Calculated properties

## TaMo6 (R-3m), +2% biaxial strain in the (0001) plane, other dimensions held
MACE-MPA-0 (machine-learned potential) results
remark: without LO-TO splitting
top optical phonon: 202 cm-1

## SiTe (Cmc21), -2% biaxial strain in the (010) plane
r2SCAN+D3(BJ) results
remark: without LO-TO splitting
top optical phonon: 524 cm-1

## Co1 Fe1 Ta4 (I422)
GGA-PBEsol results
remark: without LO-TO splitting
top optical phonon: 314 cm-1

## Ag1 Pd1 Zn3 (C2/c)
HSE results
remark: without LO-TO splitting
top optical phonon: 199 cm-1

## ilmenite-type magnesium metagermanate, +1.5% biaxial strain parallel to (10-10)
GGA-PBEsol results
remark: without LO-TO splitting
top optical phonon: 672 cm-1
expt.: unstrained MgGeO3 (R-3): highest zone-centre phonon = 722 cm⁻¹ (powder, Raman and infrared spectroscopy)

## tin carbide (SnC) (P42/mnm), +1% strain along [001], no Poisson relaxation
GGA-PBEsol results
remark: without LO-TO splitting
top optical phonon: 672 cm-1

## Pt1 S1 Si1 (Pca21)
GGA-PBEsol results
remark: without LO-TO splitting
top optical phonon: 442 cm-1

## Pd2PtAu (P4/mmm)
PBEsol+SOC results
remark: without LO-TO splitting
top optical phonon: 203 cm-1